beta-V2O5 (space group P2_1/m); HSE06+D3(BJ); volume: 11.1 Å³ per atom; vs lab value: V2O5 (Pmmn): volume = 12.65 Å³/atom (diffraction)